HSE06 hybrid DFT predicts that trigonal Sn<sub>2</sub>SSe<sub>3</sub> [P3m1, trigonal] has a theoretical largest gap near E<sub>F</sub> of 1.183 eV and a theoretical highest occupied to lowest unoccupied eigenvalue gap of 1.183 eV.

r2SCAN+rVV10 predicts that Pb substituting for Al in wurtzite AlN [P63mc] (under -1.5% of biaxial strain in the (0001) plane, 1 in 18) has a theoretical largest gap near E<sub>F</sub> of 2.222 eV and a theoretical highest occupied to lowest unoccupied eigenvalue gap of 0.412 eV. In experiments on undoped AlN (adamantine, P63mc), the band gap is 6.2 eV (300 K).

r2SCAN meta-GGA gives a neutral K-site vacancy in K₂PtCl₄ (potassium tetrachloroplatinate(II)) [P4/mmm] (28 atoms per supercell) a theoretical largest gap near E<sub>F</sub> of 2.158 eV and a theoretical highest occupied to lowest unoccupied eigenvalue gap of 0.000 eV.

HSE06@PBE gives monoclinic MgCdZnO<sub>3</sub> [Cm, monoclinic] a theoretical largest gap near E<sub>F</sub> of 2.302 eV and a theoretical highest occupied to lowest unoccupied eigenvalue gap of 2.302 eV.

r2SCAN meta-GGA predicts that a neutral Mg vacancy (site 1 of 2) in MgZn3O4 [Cm] (32-atom cell) has a theoretical largest gap near E<sub>F</sub> of 1.547 eV and a theoretical highest occupied to lowest unoccupied eigenvalue gap of 0.000 eV. Experimentally, Mg0.25Zn0.75O (alloy, wurtzite, P63mc) has a band gap of 3.8 eV (film, 300 K, optical absorption).

DFT-LDA gives substitutional indium on the bismuth site (InBi) in rhombohedral BiSbTe<sub>3</sub> [R3m, rhombohedral] (sublattice concentration 1/7) a theoretical largest gap near E<sub>F</sub> of 0.390 eV and a theoretical highest occupied to lowest unoccupied eigenvalue gap of 0.390 eV.

HSE03 gives GaSe [P-6m2] a theoretical largest gap near E<sub>F</sub> of 1.480 eV and a theoretical highest occupied to lowest unoccupied eigenvalue gap of 1.480 eV. Experiment gives GaSe (P-6m2) a band gap of 2.0 eV (300 K).

DFT (PBE) gives Al6P2NAs3 [P31m] a theoretical largest gap near E<sub>F</sub> of 0.718 eV and a theoretical highest occupied to lowest unoccupied eigenvalue gap of 0.718 eV.

DFT (PBEsol) gives a neutral Zn interstitial in Cd5Zn5S2Te8 [P1] (40-atom cell) a theoretical largest gap near E<sub>F</sub> of 0.676 eV and a theoretical highest occupied to lowest unoccupied eigenvalue gap of 0.676 eV.

r2SCAN+rVV10 gives a neutral vacancy on the sulfur sublattice (VS) in orthorhombic Pb<sub>3</sub>S<sub>2</sub>Se [Immm, orthorhombic] (calculated in a cell of 30 atoms) a theoretical largest gap near E<sub>F</sub> of 0.350 eV and a theoretical highest occupied to lowest unoccupied eigenvalue gap of 0.350 eV.

HSE06 hybrid DFT predicts that neutral interstitial hydrogen (H<sub>i</sub>) in monoclinic SiGe [P2<sub>1</sub>, monoclinic] (calculated in a cell of 32 atoms) has a theoretical largest gap near E<sub>F</sub> of 0.624 eV and a theoretical highest occupied to lowest unoccupied eigenvalue gap of 0.000 eV. Experimentally, Si0.5Ge0.5 (alloy, amorphous) has an optical gap of 1.43 eV (film, hydrogenated a-Si,Ge:H, about 50 at.% Ge, magnetron sputtered, Tauc plot).

HSE06@PBE predicts that P substituting for O (site 1 of 2) in GaAlO3 [R32] (1 in 24) (remark: doubtful) has a theoretical largest gap near E<sub>F</sub> of 1.851 eV. When GaAlO3 (alloy, R-3c) is measured, the band gap is 6.45 eV (film, XPS energy-loss onset).

DFT (PBEsol) predicts that substitutional zinc on the thallium site (ZnTl) in TlSe-type thallium indium selenide (12.5% Zn-doped) has a theoretical largest gap near E<sub>F</sub> of 0.848 eV and a theoretical highest occupied to lowest unoccupied eigenvalue gap of 0.000 eV. In the lab, undoped TlInSe2 (I4/mcm) shows a band gap of 1.2 eV (indirect).

DFT (PBEsol) gives rhombohedral CdSnO<sub>3</sub> (cadmium metastannate) [R32, rhombohedral] a theoretical largest gap near E<sub>F</sub> of 0.442 eV and a theoretical highest occupied to lowest unoccupied eigenvalue gap of 0.442 eV. Experimentally, CdSnO3 (Pnma) has a band gap of 3.0 eV (powder).

DFT (PBEsol) gives Sn substituting for Al in Sc3Al2N5 [R-3m] (1 in 8) a theoretical largest gap near E<sub>F</sub> of 0.503 eV and a theoretical highest occupied to lowest unoccupied eigenvalue gap of 0.000 eV.

DFT (PBEsol) predicts that a neutral Zn-on-Mg antisite (site 2 of 2) in MgZnO2 [P3m1] (32-atom cell) has a theoretical largest gap near E<sub>F</sub> of 1.450 eV and a theoretical highest occupied to lowest unoccupied eigenvalue gap of 1.450 eV. When Mg0.5Zn0.5O (alloy) is measured, the band gap is 4.5 eV (film, metastable solid solution).